DFT results

InAl5Pt4 (space group Cm); HSE06; enthalpy of formation: -1.06 eV atom⁻¹
Al2SrTe4 (space group P4/nbm), (100) surface plane, 12.3 Å thick film; r²SCAN+rVV10 (remark: doubtful: it includes the strain energy of another functional's geometry); surface energy per unit area: 0.31 J/m^2
Al2CrV3C2 (space group P3m1), (11-20) surface plane, 5.7 Å thick film; PBEsol; DOS within ~0.2 eV of EF: 0.689 states/eV per atom; spin polarization ratio near the Fermi energy: 14.58 %; maximum site-projected spin moment: 1.654 Bohr magnetons
Ta2PtSe6, W replacing Ta (W_Ta) in a sheet, sublattice concentration 1/6; r2SCAN (remark: doubtful); work function: 5.02 eV
SnV (space group I4/mmm), (001) surface plane, 22.3 Å thick film; PET-MAD-S 1.6 (machine-learned potential); surface energy per unit area: 0.60 J/m^2
Y8Ge5Te (space group I-4), neutral C interstitial defect (C_i), 28-atom supercell, elemental reference states; HSE06 (remark: doubtful: it includes the strain energy of another functional's geometry); E_form: 0.86 eV
InLaO3 (space group P21/m), (010) surface plane, 4.1 Å thick film; r²SCAN+SOC; ionization potential (IP): 5.61 eV
CoTe2 (space group C2/m); r2SCAN; volume per atom: 21.9 A^3/atom; vs measured: CoTe2 (Pnnm): volume = 21.60 Å³/atom (diffraction)
Y2PtSi3 (space group P6/mmm), As substituting for Si, 1 in 12; AM05; DOS within ~0.4 eV of EF: 0.332 states/eV per atom
AlNb5 (space group C2/m); r²SCAN+D3(BJ)+SOC; DOS within ~0.4 eV of EF: 0.890 states/eV per atom
Cu2Te2O5Cl2 (space group P-4), F replacing Cl (F_Cl), sublattice concentration 1/8; PBEsol+DMFT (remark: not the ground state); largest screened d-shell local moment in the paramagnetic phase: 0.881 Bohr magnetons; largest instantaneous d-shell moment m_inst: 0.952 Bohr magnetons
NiSrSi2 (space group R-3m); r²SCAN+rVV10; volume per atom: 18.8 A^3/atom
BaSr2Ca3 (space group P4/mmm); mBEEF (remark: doubtful: it includes the strain energy of another functional's geometry); enthalpy of formation: 0.04 eV atom⁻¹
MgCrO4 (space group C2/m), P substituting for O (site 3 of 5), 1 in 32; HSE06; calculated max. energy gap near EF: 2.051 eV; calculated HOMO-LUMO energy gap ΔEHL: 2.051 eV; total magnetic moment per cell: 3 Bohr magnetons; maximum site-projected spin moment: 0.844 Bohr magnetons
Pt2NbSe2STe3 (space group Cm); r²SCAN+rVV10; enthalpy of formation: -0.46 eV atom⁻¹
AsP5 (space group Cm), sheet, 1 layer; r²SCAN+rVV10 (remark: doubtful); ionization potential (IP): 5.24 eV
AgIrZrSc (space group F-43m), (110) surface plane, 9.3 Å thick film; HSE06; work function: 3.87 eV
Mo2WTaN4 (space group C2), neutral Mo-site vacancy (V_Mo) (site 2 of 2), 24-atom host supercell; HSEsol; DOS within ~0.4 eV of EF: 0.232 states/eV per atom
V2TiHfSe8 (space group C2/m); PBEsol+DMFT; largest screened d-shell local moment in the paramagnetic phase: 1.007 Bohr magnetons; largest instantaneous d-shell moment m_inst: 2.008 Bohr magnetons; quasiparticle mass renormalisation: 1.859
Ga2SeS (space group R-3m), neutral Ga-on-S antisite, 32-atom cell, from the pure elements; r2SCAN (remark: doubtful: it includes the strain energy of another functional's geometry); E_form: 3.48 eV
Mo2W2S5Se3 (space group Cm), In replacing Mo (In_Mo) (next to 3 S and 3 Se), sublattice concentration 1/4; HSE06+D3(BJ); calculated HOMO-LUMO energy gap ΔEHL: 0.000 eV; total magnetic moment per cell: 1 Bohr magnetons; maximum site-projected spin moment: 0.180 Bohr magnetons
Ga3InP2Sb2 (space group R3m), neutral Sb-site vacancy (V_Sb) (next to 1 Ga and 3 In), 32-atom host supercell; SCAN+rVV10 (remark: doubtful: the moment doesn't fit the electron count, so bands are partly filled on this k-mesh); total magnetic moment per cell: 0.683 Bohr magnetons; maximum site-projected spin moment: 0.061 Bohr magnetons
Pd6BaGe4 (space group P-6m2), neutral Ge-site vacancy (V_Ge) (10-fold site), 33-atom host supercell; r²SCAN+SOC; DOS within ~0.4 eV of EF: 0.402 states/eV per atom
NiFe2Mn (space group I4/mmm), neutral Ni-site vacancy (V_Ni), 36-atom supercell, elemental reference states; PET-OMat-S (machine-learned potential); E_form: 2.03 eV